Task: estimate the GGA-PBE result for Bi_Si (next to 3 Co and 6 Ti) in TiCoSi (space group No. 157) (substitution level 1/9).
Answer: density of states within about 0.4 eV of the Fermi energy 0.777 states/eV per atom

Task: estimate the GGA-PBEsol result for Pb substituting for Bi in Bi2O2Se (space group I4/mmm) (5.56% Pb).
Answer: length of lattice vector a 3.875 Å, unit-cell parameter c 12.22 Å, doped-site bond distance d_avg, averaged over the 4 nearest neighbours 2.440 Å and relative change in mean atomic volume 0.678 %

Task: estimate the MACE-MPA-0 (machine-learned potential) result for Cr₄Fe₃RuN₂ (space group No. 139).
Answer: heat of formation -0.13 eV/atom

Task: estimate the PBE+D3(BJ) result for a 2D slab of γ-gallium selenide (space group No. 160) (4L) (remark: doubtful).
Answer: EA 4.13 eV
Experimentally, GaSe (phase not stated) has an electron affinity of 3.35 eV.

Task: estimate the HSE06@PBE result for the wurtzite-derived zinc silicon nitride(100) surface (d_slab = 5.2 Å).
Answer: EA 2.90 eV

Task: estimate the GGA-PBEsol result for Pb_Al in Sc₂InAlO₆ (space group No. 146) (substitution level 1/4).
Answer: calculated HOMO-LUMO gap 0.107 eV

Task: estimate the GGA-PBEsol result for KLaHf2O6 (space group I-42m) (remark: doubtful).
Answer: electron effective mass m* 1.95 mₑ

Task: estimate the LDA result for Ni₂GaAs (space group No. 31) (remark: doubtful: it includes the strain energy of another functional's geometry).
Answer: heat of formation -0.37 eV/atom

Q: What does GGA-PBEsol give for a 2D slab of Sc₂Sb₆SeSTe₁₀ (remark: doubtful)?
A: The ionisation energy is 4.76 eV.

Task: estimate the GGA-PBE result for hexagonal LiO (space group P63/mmc).
Answer: heat of formation -1.44 eV/atom
Experimentally, it has a formation enthalpy of -151.2 kcal/mol for Li2O2 (298 K).

Task: estimate the PET-MAD-S 1.6 (machine-learned potential) result for corundum-type In2O3 (space group R-3c).
Answer: mean atomic volume 12.7 Å³/atom
As measured, In2O3 (R-3c) has a volume of 12.61 Å³/atom (diffraction).

Q: What does SevenNet-0 (machine-learned potential) give for MgZnSnGeO₆ (space group No. 146)?
A: The elastic modulus C44 is 36.23 GPa, the highest Γ-point phonon frequency of the simulation cell is 616.9 1/cm, the alloy formation enthalpy from the R3 parent compounds MgZnSn₂O₆ and MgZnGe₂O₆ is 8.134 meV/atom, the Poisson's ratio νH in the Hill approximation is 0.331, the longitudinal sound speed in the polycrystalline material is 6.138 km s⁻¹ and the vt (polycrystal) is 3.088 km s⁻¹.

Task: estimate the PBE0@PBE result for a neutral O vacancy (next to 5 Mg and 1 Zn) in Mg2ZnO3 (space group P21/m) (24-atom cell).
Answer: calculated max. energy gap near EF 3.719 eV and calculated HOMO-LUMO gap 3.719 eV

Task: estimate the HSE06@PBE result for the cubic tin telluride(110) surface (d_slab = 13.6 Å).
Answer: calculated band gap Eg 0.78 eV
As measured, bulk SnTe (Fm-3m) has a band gap of 0.3 eV (0 K).

Task: estimate the GGA-PBEsol result for ε-FeSi-type nickel monosilicide.
Answer: mean atomic volume 11.2 Å³/atom
In experiments on NiSi (Pnma), the volume is 12.10 Å³/atom (diffraction).

Task: estimate the GGA-PBEsol result for a (0001) film of Li (about 10 Å thick, with Ag for the outermost Li).
Answer: density of states within about 0.2 eV of the Fermi energy 0.363 states/eV per atom

Task: estimate the GGA-PBEsol result for Ba_K (9-fold site) in K₄HgP₂ (space group No. 166) (25% Ba doping, +0.8% biaxial strain in the (0001) plane).
Answer: length of lattice vector a 5.654 Å, unit-cell parameter c 27.74 Å, doped-site bond distance d_avg, averaged over the 9 nearest neighbours 3.634 Å and relative change in mean atomic volume 3.470 %

Q: What does LDA give for a neutral S vacancy in HfSSe (space group P-3m1) (24-atom cell) (remark: doubtful: the moment doesn't fit the electron count, so bands are partly filled on this k-mesh)?
A: The cell spin magnetic moment is 1.488 μB and the highest spin moment of any atom is 0.176 μB.

Task: estimate the AM05 result for ReMoO₆ (space group No. 99).
Answer: density of states within about 0.4 eV of the Fermi energy 0.166 states/eV per atom

Q: What does GGA-PBEsol give for the molybdenum monocarbide(110) surface (space group No. 216) (d_slab = 6.6 Å)?
A: The workfunction is 5.09 eV.
Experiment gives MoC (phase not stated) a work function of 3.8 eV.

Task: estimate the GGA-PBE result for Li₂VAlO₄ (space group No. 10).
Answer: highest spin moment of any atom 1.798 μB

Task: estimate the rev-vdW-DF2 result for CdI2-type FeBr2 (space group P-3m1).
Answer: net magnetic moment μ 1.33 μB/atom
When it is measured, the saturation moment per atom is 1.416 μB (in a saturating field, 4.2 K, magnetization above the metamagnetic transition at 3.15 T).

Task: estimate the r²SCAN result for neutral Oᵢ in Al₂Pd₃ (space group No. 139) (Al-rich limit, 25-atom supercell) (remark: doubtful).
Answer: formation energy E_f -1.67 eV

Task: estimate the r2SCAN+D4 result for neutral Oᵢ in fully lithiated graphite (LiC₆) (42 atoms per supercell) (remark: doubtful).
Answer: density of states within about 0.4 eV of the Fermi energy 0.137 states/eV per atom

Task: estimate the RPBE result for zinc-blende GaP (space group F-43m).
Answer: calculated band gap Eg 1.74 eV
When GaP (F-43m) is measured, the band gap is 2.3 eV (zinc-blende, indirect).

Q: What does GFN1-xTB (tight binding) give for Ga₁₀AlInP₁₀As₂ (space group No. 1)?
A: The compression modulus is 59 GPa.

Q: What does r²SCAN give for Ga_In (7-fold site) in Pt₃In₇ (space group No. 229) (Ga doping level: 3.57%)?
A: The density of states within about 0.4 eV of the Fermi energy is 0.256 states/eV per atom.

Task: estimate the GGA-PBEsol result for the Ag₂CuSn(100) surface (space group No. 31) (d_slab = 9.2 Å).
Answer: mean NN distance 2.766 Å, height difference between the highest and lowest nuclei in the film 7.130 Å and shortest interatomic distance 2.666 Å

Q: What does GGA-PBE give for β-tridymite silica?
A: The heat of formation is -2.79 eV/atom.
Experiment gives SiO2 (alpha, P3121) a formation enthalpy of -910.94 kJ/mol (298 K).

Task: estimate the r2SCAN+rVV10 result for the zirconia(100) surface (space group No. 29) (d_slab = 5.3 Å) (remark: doubtful: the cells may differ in a second way, such as a distortion that only some of them made, so their differences needn't come from the stated change).
Answer: surface formation energy 1.57 J/m2
Experimentally, ZrO2 (phase not stated) has a mean surface energy of 0.6 J/m².

Q: What does GGA-PBE give for In2SiGeO7 (space group Imma)?
A: The electron effective mass m* is 0.22 mₑ.

Q: What does r²SCAN give for CsVBr3 (space group P63/mmc) (remark: not the ground state)?
A: The length of lattice vector a is 7.628 Å and the unit-cell parameter c is 6.484 Å.
Experimentally, it has a = 7.56, c = 6.32 Å (CsNiCl3 type).